DFT results

With r2SCAN, we obtain for CsCl-type ScAu an a-axis lattice constant of 3.384 Å. In experiments on ScAu (Pm-3m), a = 3.37 Å (diffraction).
With optB86b-vdW, we obtain for AgAuTe4 (P2/c) an elastic constant C<sub>33</sub> of 93.0 GPa, an elastic constant C<sub>44</sub> of 17.2 GPa and an elastic constant C<sub>66</sub> of 33.6 GPa.
With HSE06+D3, we obtain for alpha-Bi<sub>2</sub>O<sub>3</sub> (No. 14) a calculated minimum direct energy gap of 3.55 eV. As measured, Bi2O3 (β, tetragonal, P-421c) has a band gap of 2.58 eV.
Calculations on Rb<sub>2</sub>CuCl<sub>4</sub> (No. 64) with r2SCAN+rVV10 yield an elastic constant C<sub>33</sub> of 35.2 GPa, an elastic constant C<sub>44</sub> of 15.8 GPa and an elastic constant C<sub>66</sub> of 4.5 GPa.
With r2SCAN0, we obtain for cotunnite (PbCl<sub>2</sub>) (No. 62) a calculated minimum direct energy gap of 6.01 eV. Experimentally, it has a band gap of 4.88 eV (orthorhombic, 298 K).
With LAK, Reuss's bound, as under hydrostatic pressure, we obtain for calcite CaCO<sub>3</sub> (No. 167) a bulk elastic modulus of 84 GPa. In experiments on CaCO3 (R-3c), the bulk modulus is 74.68 GPa (calcite, 298 K, adiabatic, Hill average from measured single-crystal stiffnesses, ultrasonic pulse).
With PBE, we obtain for tetragonal Ru<sub>2</sub>Ge<sub>3</sub> a calculated E<sub>g</sub> of 0.38 eV. When Ru2Ge3 (P-4c2) is measured, the band gap is 0.34 eV (tetragonal (high-temperature), high-temperature phase, from resistivity, resistivity vs temperature).
Calculations on cubanite (CuFe<sub>2</sub>S<sub>3</sub>) (No. 62) with rVV10 yield a bulk elastic modulus of 67 GPa. As measured, CuFe2S3 (Pnma) has a bulk modulus of 55 GPa (orthorhombic cubanite, single crystal, 300 K, single-crystal XRD compression).
Calculations on Co<sub>2</sub>TiSi (No. 225) with LAK yield a cell volume per atom of 12.1 Å^3/atom.
Calculations on L10 FePt (P4/mmm) with RPBE yield a magnetization M of 1.69 μB/atom. Measurements on FePt (P4/mmm) find a net moment of 1.7 μB/atom.
Calculations on TbVO<sub>4</sub> (No. 141) with AM05 yield a shear modulus (isotropic average) of 50.8 GPa, a Young's modulus of a randomly oriented polycrystal of 135 GPa, an isotropic transverse contraction ratio of 0.332, an elastic constant C<sub>11</sub> of 241 GPa, an elastic constant C<sub>12</sub> of 46.0 GPa and an elastic constant C<sub>13</sub> of 84.6 GPa. Experiment gives TbVO4 (I41/amd) a C11 of 240 GPa and a C12 of 55 GPa.
Calculations on InI (Cmcm) with rev-vdW-DF2 yield an E<sub>form</sub> of -0.50 eV/atom. Experiment gives it a formation enthalpy of -116 kJ/mol (orthorhombic).